Computed values

PET-OMat-S (machine-learned potential) run on PdNiTe2Se2 in P2/m finished: formation energy = -0.27 eV/atom
SevenNet-0 (machine-learned potential) run on GeBi2In2Te7 in P-3m1, no. 164 (remark: doubtful: it includes the strain energy of another functional's geometry) finished: formation energy = -0.26 eV/atom
PBEsol run on NbCrPb in P-62m, no. 189 finished: formation energy = 0.57 eV/atom
PBEsol run on VCuI2F in P2/m, no. 10 finished: formation energy = -0.76 eV/atom
PET-MAD-S 1.6 (machine-learned potential) run on Sc2AlN3 in P4/mmm finished: formation energy = -1.85 eV/atom
PBEsol run on In2Sb2SeTe5 in Cm, no. 8 finished: formation energy = -0.20 eV/atom
LDA+SOC run on InGa2P2As in P3m1 (remark: doubtful: it includes the strain energy of another functional's geometry) finished: formation energy = -0.27 eV/atom
LDA run on NiGe in Pm-3m finished: formation energy = -0.12 eV/atom
MACE-MPA-0+D3(BJ) (machine-learned potential) run on KScHf2O6 in Amm2, no. 38 finished: formation energy = -3.34 eV/atom
PBEsol run on Co7Ru in Im-3m, no. 229 finished: formation energy = 0.20 eV/atom
PBE run on Ga7PAs6 in R3m, no. 160 finished: formation energy = -0.36 eV/atom
LDA run on Sn3Pb5Se7Te in Pm, no. 6 (remark: doubtful: it includes the strain energy of another functional's geometry) finished: formation energy = -0.44 eV/atom
revPBE+D3 run on CdInAlO4 in R3m (remark: doubtful: it includes the strain energy of another functional's geometry) finished: formation energy = -1.86 eV/atom
MACE-MPA-0 (machine-learned potential) run on InNO4 in P3121, no. 152 finished: formation energy = -0.63 eV/atom
LDA run on Cd2Zn3S3Se2 in R3m, no. 160 finished: formation energy = -0.72 eV/atom
optB86b-vdW run on InS (indium(II) sulfide) in Fm-3m, no. 225 finished: formation energy = -0.55 eV/atom [measured: InS (Pnnm): formation enthalpy -138.1 kJ/mol, or -0.7157 eV/atom (298.15 K)]
PBE run on PbVCSn in P3m1, no. 156 finished: formation energy = 0.74 eV/atom
r²SCAN+D3(BJ)+SOC run on Sc3B5N8 in P3m1, no. 156 (remark: doubtful: it includes the strain energy of another functional's geometry) finished: formation energy = -0.52 eV/atom
PBE+D3(BJ) run on HfSnCl8 in P2 finished: formation energy = -1.48 eV/atom
SevenNet-0 (machine-learned potential) run on InScN2 in P3m1, no. 156 finished: formation energy = -0.83 eV/atom
PET-OMat-S (machine-learned potential) run on CoGe3 in P42/mnm, no. 136 finished: formation energy = 0.10 eV/atom
MACE-MPA-0 (machine-learned potential) run on HfZrVN3 in Imm2, no. 44 finished: formation energy = -1.36 eV/atom
SevenNet-l3i5+D3(BJ) (machine-learned potential) run on M-yttrium orthotantalate finished: formation energy = -3.31 eV/atom [measured: formation enthalpy -2067 kJ/mol (powder, 298 K, oxide melt solution calorimetry)]
LDA run on Ta3CrO8 in Immm, no. 71 (remark: doubtful: it includes the strain energy of another functional's geometry) finished: formation energy = -3.06 eV/atom